First-principles data

| Crystal | Space group | System | Method | Remark | Work function φ [eV] | experiment |
|---|---|---|---|---|---|---|
| InCuNi | P3m1 | (11-20) surface plane, 6.5 Å slab | PBE | - | 4.46 | - |
| B2 SiRu | - | (110) surface plane, 4.1 Å slab | revPBE | - | 4.71 | - |
| Heusler SnNi2Li | - | (110) surface plane, 4.2 Å slab | LDA | - | 4.08 | - |
| Al | Fm-3m | (001) surface plane, 10.0 Å slab | LDA | - | 4.48 | work function 4.41 eV (fcc, (001) face) |
| hcp Cu | P63/mmc | (0001) surface, 12.3 Å film | optB88-vdW | - | 5.06 | Cu (Fm-3m): work function 4.7 eV (approximate value, photoelectric) |
| Mn3Ir | P63/mmc | (0001) surface, 7.9 Å film | LDA | doubtful | 5.33 | - |
| AlMoSi | P3_212 | (0001) surface plane, 4.4 Å slab | r2SCAN | doubtful | 4.25 | - |
| W2Si3Ge | Amm2 | (010) surface, 6.9 Å film | PBE | - | 4.34 | - |
| Ge2S2TeSe | - | sheet | HSE06 | doubtful: this k-mesh is coarse for a metal | 4.83 | - |
| VTiW2O8 | Cmmm | (010) surface plane, 6.9 Å slab | PBE | doubtful | 5.74 | - |
| Ta2Be | I4/mcm | (101) surface plane, 5.6 Å slab | PBEsol | - | 4.21 | - |
| Ni2GeSi | P2_1 | (100) surface plane, 4.7 Å slab | revPBE | - | 4.32 | - |
| L12 Ni3Mn | - | (111) surface plane, 6.2 Å slab | RPBE | - | 4.61 | - |
| MoWN | I-4m2 | (100) surface plane, 6.3 Å slab | rSCAN | - | 4.05 | - |
| alpha-VSr2O4 | - | (001) surface plane, 6.3 Å slab | PBE | - | 1.75 | - |
| MnP-type NiSi | - | (001) surface plane, 5.5 Å slab | PBE | - | 4.38 | NiSi (Pnma): work function 4.84 eV (approximate value) |
| Ti2CN | P4/mmm | (110) surface plane, 4.3 Å slab | PBEsol | - | 3.39 | - |
| HfTaC2 | R-3m | (10-10) surface, 3.7 Å film | PBEsol | - | 3.34 | - |
| IrRu | P4/mmm | (110) surface plane, 3.8 Å slab | PBE | - | 5.28 | - |
| MoC | F-43m | (110) surface plane, 8.2 Å slab | PBE | - | 4.88 | MoC (phase not stated): work function 3.8 eV |
| InPt4Sb | C2/m | (010) surface plane, 4.0 Å slab | r2SCAN | - | 4.82 | - |
| Fe3Co2Ni | P4/mmm | (110) surface, 8.1 Å film | PBE | - | 4.75 | - |
| Sn2Mo | P6_222 | (0001) surface plane, 7.4 Å slab | PBEsol | - | 4.26 | - |
| CrRe2 | P-3m1 | (0001) surface plane, 13.1 Å slab | PBE | doubtful | 5.02 | - |
| Ta2CS | - | film, in (11-20) orientation,, approximately 8 Å thick, indexed in the ordered unit cell, with N on the outermost C sites | PBEsol | - | 3.99 | - |
| PdNiGe2 | P21/m | (010) surface, 5.3 Å film | PBEsol | - | 4.49 | - |
| NbSnS4 | C2/m | sheet, 1 layer | PBE | - | 5.78 | - |
| B20 SnRh | - | (001) surface plane, 5.1 Å slab | optB88-vdW | - | 4.61 | - |
| PdNi3 | P21/m | (010) surface, 5.4 Å film | PBEsol | - | 4.97 | - |
| TaW | Cmmm | (010) surface plane, 13.7 Å slab | PBE | - | 4.78 | - |
| TaZrLi | P6_3/mmc | (10-10) surface plane, 8.2 Å slab | optB88-vdW | - | 3.14 | - |
| dhcp Co | - | (0001) surface plane, 10.1 Å slab | PBE | - | 4.92 | Co (hcp, P63/mmc): work function 5.1 eV ((0001) face, 300 K, photoemission) |